DFT results

Compound & Space group & System & experimental value & Theory & Result \\
\hline
CoFe & Cmmm & -0.5% uniaxial strain along [001] & unstrained CoFe (Pm-3m): volume 11.66 Å³/atom (diffraction) & PET-OMat-S (machine-learned potential) & volume 11 Å^3/atom \\
TiNb3Ru4 & P4/mmm & -1.2% biaxial strain in the (001) plane & - & GGA-PBE & unit-cell parameter a 6.285 Å; lattice parameter c 3.134 Å; crystal density 9.803 g/cm^3; avg. NN distance rNN 2.684 Å; shortest Nb–X distance (X in the first shell) 2.720 Å; maximum first-shell bond length around niobium 3.143 Å \\